## C16H11BrO (P2_1/c, No. 14), at 1.5 gigapascals
HSE06+D3 results
cell volume per atom: 9.6 Å³/atom
observed: C16H11BrO (P21/c) at ambient pressure: volume 10.64 Å³/atom (153 K, diffraction)

## CsRbCa2Bi2 (P4mm)
PET-OMat-S (machine-learned potential) results
cell volume per atom: 45.3 Å³/atom

## ordered In0.8Al0.2P0.2Sb0.8 (R3m, No. 160)
DFT-PBEsol results
cell volume per atom: 31.6 Å³/atom

## ordered In0.25Ga0.75P0.25Sb0.75 (P3m1, No. 156)
r2SCAN-L results
cell volume per atom: 28.3 Å³/atom

## Cu3Co2Zr3 (P-62m, No. 189)
DFT-PBEsol results
cell volume per atom: 15.2 Å³/atom

## C10H8Br2Cl2N2Pt (P-1, No. 2)
rVV10 results
cell volume per atom: 12.8 Å³/atom
observed: volume 13.07 Å³/atom (150 K, diffraction)

## Zn5Au2Y (Immm, No. 71), +0.75% biaxial strain parallel to (001)
DFT (r2SCAN) results
cell volume per atom: 17.8 Å³/atom

## Pb5Au2 (R-3m, No. 166)
PET-OMAD-S (machine-learned potential) results
cell volume per atom: 28.6 Å³/atom

## Sc2AsSe (Pmmn, No. 59)
DFT (r2SCAN) results
cell volume per atom: 20.5 Å³/atom

## Al2Mg2O5 (P6_3/mmc, No. 194)
DFT-PBEsol results
cell volume per atom: 10.2 Å³/atom

## SnSbSe2 (P2_1/m, No. 11)
DFT (r2SCAN) results
cell volume per atom: 29.2 Å³/atom

## B8 MgTe
hybrid DFT (HSE06) results
cell volume per atom: 26.0 Å³/atom
observed: MgTe (P63mc): volume 33.00 Å³/atom (diffraction)